r²SCAN gives trigonal Al2BAs3 (P3m1) a cell length a of 3.814 angstrom, a lattice parameter c of 9.479 angstrom, a density of 4.027 g/cm^3, an avg. NN distance r_NN of 2.270 angstrom, a minimum distance from B to its nearest neighbors of 2.078 angstrom and a largest B–ligand distance in the first coordination shell of 2.297 angstrom.

r²SCAN gives B19 MoRh (Pmma) a cell length a of 4.402 angstrom, a length of lattice vector b of 2.734 angstrom, a lattice parameter c of 4.812 angstrom, a density of 11.40 g/cm^3, an avg. NN distance r_NN of 2.696 angstrom and a minimum distance from Mo to its nearest neighbors of 2.696 angstrom.

As measured, RuAl (CsCl type (B2), Pm-3m) has a density of 7.87 g/cm³ (theoretical density). r²SCAN predicts that rhombohedral ruthenium monoaluminide (R-3m) has a cell length a of 4.219 angstrom, a lattice parameter c of 5.162 angstrom, a density of 8.015 g/cm^3, an avg. NN distance r_NN of 2.581 angstrom and a mean interatomic distance between aluminum and its 8 nearest neighbouring atoms of 2.583 angstrom.

GGA-PBEsol predicts that rhombohedral Zn5SSe4 (R3m) has a cell length a of 3.944 angstrom, a lattice parameter c of 48.33 angstrom, a density of 5.163 g/cm^3, an avg. NN distance r_NN of 2.400 angstrom, a minimum distance from S to its nearest neighbors of 2.321 angstrom and a largest S–ligand distance in the first coordination shell of 2.377 angstrom.

r²SCAN gives trigonal NaSrInF6 (P312) a cell length a of 5.668 angstrom, a lattice parameter c of 5.141 angstrom, a density of 3.940 g/cm^3, an avg. NN distance r_NN of 2.143 angstrom, a minimum distance from Sr to its nearest neighbors of 2.441 angstrom and a largest Sr–ligand distance in the first coordination shell of 2.441 angstrom.

In the lab, SiSe2 (Ibam) shows a density of 3.65 g/cm³. r²SCAN gives SiSe2 (C2221) a cell length a of 5.713 angstrom, a length of lattice vector b of 11.31 angstrom, a lattice parameter c of 10.67 angstrom, a density of 3.583 g/cm^3 and an avg. NN distance r_NN of 2.285 angstrom.

In the lab, unstrained VPt3 (I4/mmm) shows a = 3.861, c = 7.824 Å (diffraction). r²SCAN predicts that D022 VPt3 (uniaxially strained by -0.75% along [110]) has a cell length a of 3.847 angstrom, a lattice parameter c of 7.933 angstrom, a density of 18.00 g/cm^3, an avg. NN distance r_NN of 2.710 angstrom, a minimum distance from V to its nearest neighbors of 2.710 angstrom and a largest V–ligand distance in the first coordination shell of 2.763 angstrom.

HSE06 gives trigonal MgCd3S3Se (P3m1) (at 2 GPa) a cell length a of 4.131 angstrom, a lattice parameter c of 13.44 angstrom, a density of 4.488 g/cm^3, an avg. NN distance r_NN of 2.513 angstrom, a minimum distance from Mg to its nearest neighbors of 2.473 angstrom and a largest Mg–ligand distance in the first coordination shell of 2.554 angstrom.

r²SCAN gives orthorhombic Ti2Pd (Fmmm) a cell length a of 4.391 angstrom, a length of lattice vector b of 4.387 angstrom, a lattice parameter c of 9.922 angstrom, a density of 7.026 g/cm^3, an avg. NN distance r_NN of 2.732 angstrom and a mean interatomic distance between titanium and its 14 nearest neighbouring atoms of 2.932 angstrom.

r²SCAN predicts that orthorhombic Ga4P3As (Amm2) has a cell length a of 3.894 angstrom, a length of lattice vector b of 7.785 angstrom, a lattice parameter c of 11.00 angstrom, a density of 4.448 g/cm^3 and an avg. NN distance r_NN of 2.370 angstrom.

When KCN (Pmmn) is measured, a = 4.2 Å (neutron diffraction, on the paper's own axes). When KCN (Fm-3m) is measured, the density is 1520 kg/m³ (289 K). r²SCAN gives antiferroelectric potassium cyanide a cell length a of 4.200 angstrom, a length of lattice vector b of 6.082 angstrom, a lattice parameter c of 5.302 angstrom, a density of 1.597 g/cm^3 and an avg. NN distance r_NN of 1.729 angstrom.

r²SCAN gives orthorhombic Sn3Si2 (Imm2) (uniaxially strained by -0.5% along [010]) a cell length a of 4.303 angstrom, a length of lattice vector b of 4.306 angstrom, a lattice parameter c of 30.83 angstrom, a density of 4.795 g/cm^3, an avg. NN distance r_NN of 2.602 angstrom and a minimum distance from Si to its nearest neighbors of 2.477 angstrom.

r²SCAN+D3(BJ) predicts that rhombohedral Se4O9 (R-3) (under biaxial strain of -3% in the (0001) plane) has a cell length a of 8.715 angstrom, a lattice parameter c of 14.22 angstrom, a density of 4.898 g/cm^3, an avg. NN distance r_NN of 1.732 angstrom, a minimum distance from Se to its nearest neighbors of 1.697 angstrom and a largest Se–ligand distance in the first coordination shell of 1.864 angstrom.

r²SCAN gives monoclinic SnGe (Cm) a cell length a of 7.521 angstrom, a length of lattice vector b of 12.95 angstrom, a lattice parameter c of 4.332 angstrom, a density of 5.527 g/cm^3, an avg. NN distance r_NN of 2.562 angstrom and a mean interatomic distance between germanium and its 4 nearest neighbouring atoms of 2.594 angstrom.

GGA-PBEsol gives tetragonal GaAl2N3 (I-4m2) a cell length a of 3.127 angstrom, a lattice parameter c of 13.21 angstrom, a density of 4.258 g/cm^3, an avg. NN distance r_NN of 1.903 angstrom, a minimum distance from Ga to its nearest neighbors of 1.945 angstrom and a largest Ga–ligand distance in the first coordination shell of 1.945 angstrom.

r²SCAN gives wolframite-type scandium orthoniobate (P2/c) (under biaxial strain of +2% in the (001) plane) a cell length a of 4.918 angstrom, a length of lattice vector b of 5.802 angstrom, a lattice parameter c of 5.006 angstrom, a density of 4.694 g/cm^3, an avg. NN distance r_NN of 1.947 angstrom and a minimum distance from Sc to its nearest neighbors of 2.075 angstrom.

When ScPtSb (F-43m) is measured, a = 6.312 Å (powder). GGA-PBEsol predicts that half-Heusler ScPtSb (F-43m) has a cell length a of 6.313 angstrom, a density of 9.552 g/cm^3, an avg. NN distance r_NN of 2.734 angstrom and a mean interatomic distance between scandium and its 4 nearest neighbouring atoms of 2.734 angstrom.

r²SCAN gives HfAlC2 (P4/mmm) (+2.4% uniaxial strain along [001]) a cell length a of 3.184 angstrom, a lattice parameter c of 4.564 angstrom, a density of 8.235 g/cm^3, an avg. NN distance r_NN of 2.252 angstrom, a minimum distance from C to its nearest neighbors of 2.252 angstrom and a largest C–ligand distance in the first coordination shell of 2.282 angstrom.

HSE06 gives Cu2ZnGeS3Te (Cm) a cell length a of 7.837 angstrom, a length of lattice vector b of 7.678 angstrom, a lattice parameter c of 6.742 angstrom, a density of 4.875 g/cm^3, an avg. NN distance r_NN of 2.326 angstrom and a β angle of the conventional unit cell of 124.8 deg.

HSE06 gives trigonal Cs3ClBr2 (P-3m1) a cell length a of 5.121 angstrom, a lattice parameter c of 12.57 angstrom, a density of 3.456 g/cm^3 and an avg. NN distance r_NN of 3.606 angstrom.

r²SCAN predicts that orthorhombic Mg2HgZnTe4 (Pmm2) (under biaxial strain of -0.8% in the (100) plane) has a cell length a of 4.558 angstrom, a length of lattice vector b of 8.998 angstrom, a lattice parameter c of 6.343 angstrom, a density of 5.265 g/cm^3, an avg. NN distance r_NN of 2.722 angstrom and a minimum distance from Mg to its nearest neighbors of 2.768 angstrom.

As measured, Bi3S3O2 (I4/mmm) has a = 3.967, c = 41.285 Å (diffraction). r²SCAN+D3(BJ) gives tetragonal Bi3S3O2 (I4/mmm) a cell length a of 3.933 angstrom, a lattice parameter c of 42.43 angstrom, a density of 7.642 g/cm^3, an avg. NN distance r_NN of 2.401 angstrom, a minimum distance from Bi to its nearest neighbors of 2.335 angstrom and a largest Bi–ligand distance in the first coordination shell of 2.806 angstrom.

HSE06 gives trigonal SrAg2SeTe (P3m1) a cell length a of 4.587 angstrom, a lattice parameter c of 7.490 angstrom, a density of 6.205 g/cm^3 and an avg. NN distance r_NN of 2.875 angstrom.

When Ga2O3 (R-3c) is measured, a = 4.979, c = 13.429 Å (α (corundum type), 297 K, X-ray diffraction) and the density is 6480 kg/m³ (α). r²SCAN gives corundum-type gallia a cell length a of 4.998 angstrom, a lattice parameter c of 13.47 angstrom, a density of 6.407 g/cm^3, an avg. NN distance r_NN of 1.932 angstrom and a mean interatomic distance between gallium and its 6 nearest neighbouring atoms of 2.004 angstrom.